| formula | symmetry | system | functional | remark | volume [Å³ per atom] | measured |
|---|---|---|---|---|---|---|
| Ta₂CoAl₃ | R3̄m, rhombohedral | - | mBEEF | - | 14.2 | - |
| Ba₂ZrPbO₆ | Fm3̄m, cubic | - | PBEsol | - | 15.1 | - |
| BaZnAsF | P4/nmm, tetragonal | - | PET-MAD-S 1.6 (machine-learned potential) | - | 21.5 | - |
| Cu₂CdPbS₄ | I4̄2m, tetragonal | - | PET-MAD-S 1.6 (machine-learned potential) | - | 22.0 | - |
| Cs₃RbAu₂As₂ | Pm, monoclinic | - | MACE-MPA-0 (machine-learned potential) | doubtful: it relaxed to a cell whose proportions differ from the given one's by over 8% | 38.1 | - |
| RuCu | Amm2, orthorhombic | - | optPBE-vdW | - | 13.1 | - |
| Hg4SSe2Te | I-42m | - | PET-OMat-S (machine-learned potential) | - | 31.2 | - |
| YGaH₆ | R3̄m, rhombohedral | (0001) plane strained biaxially by +1% | r²SCAN | - | 8.7 | - |
| BaCrF₆ | R3̄m, rhombohedral | (0001) plane strained biaxially by -1% | r²SCAN | - | 13.7 | unstrained BaCrF6 (R-3m): volume 13.83 Å³/atom (diffraction) |
| KNaCdTe₂ | I4̄m2, tetragonal | - | PET-OMAD-S (machine-learned potential) | - | 32.6 | - |
| 2H-SiC | P63mc | -3% uniaxial strain along [0001] | GFN1-xTB (tight binding) | - | 11.1 | unstrained SiC (P63mc): volume 10.34 Å³/atom (diffraction) |
| Mg2Zn2SSe3 | Pmm2 | - | PBEsol+D3(BJ) | - | 23.3 | - |
| Ti₄ZnC₂S | P6̄m2, hexagonal | - | r²SCAN | - | 13.1 | - |
| BaMgAu₂Ga₂ | P3̄m1, trigonal | - | PBEsol | - | 22.3 | - |
| Ga₂SeS | R3m, rhombohedral | - | LDA | - | 22.1 | - |
| 2H-NbS2 | P63/mmc | +2.4% biaxial strain in the (0001) plane | r²SCAN+rVV10 | - | 20.2 | - |
| HfTaAu | P4/nmm, tetragonal | - | LAK | - | 19.7 | - |
| TiTeSe | Cm, monoclinic | - | r²SCAN+D3(BJ) | - | 24.7 | - |
| wurtzite GaN | P63mc | -1.2% uniaxial strain along [1-100] | r²SCAN | - | 11.4 | unstrained GaN (P63mc): volume 11.52 Å³/atom (diffraction) |
| Ti2Ir2BiSb | P-4m2 | - | PET-OMAD-S (machine-learned potential) | - | 19.6 | - |
| ilmenite-type ZnTiO₃ | - | - | rigid-ion Morse (force field) | - | 10.4 | - |
| BaMg₃O₄ | Cmmm, orthorhombic | - | PET-OMAD-S (machine-learned potential) | - | 12.4 | - |
| Y₃Pd₂Ga | P4/mmm, tetragonal | - | PBEsol | - | 21.2 | - |
| YAg2Zn2 | I4/mmm | - | r²SCAN | - | 19.2 | - |
| InAl3N3As | R3m | +0.75% biaxial strain in the (0001) plane | HSE06 | - | 14.4 | - |
| CuPdNi2Ge2 | P4mm | - | MACE-MPA-0 (machine-learned potential) | - | 13.6 | - |
| Ti2Rh | I4/mmm | -2% uniaxial strain along [001] | PET-MAD-S 1.6 (machine-learned potential) | - | 15.1 | - |
| Ti2InS | R3m | - | SevenNet-l3i5 (machine-learned potential) | - | 17.7 | - |
| CaMnCr₄Se₈ | F4̄3m, cubic | under uniaxial strain of -0.5% in the [111] direction | r²SCAN | - | 23.0 | - |
| Cs₅K₃S₂Se₂ | Cm, monoclinic | - | r²SCAN | - | 43.6 | - |
| LaPdSi | P6̄m2, hexagonal | under uniaxial strain of +2.4% in the [11̄00] direction | HISS+SOC | - | 22.6 | - |
| K₂TeO₄ | I4/mmm, tetragonal | - | SevenNet-l3i5 (machine-learned potential) | - | 15.8 | K2TeO4 (Pnma): volume 18.52 Å³/atom (diffraction) |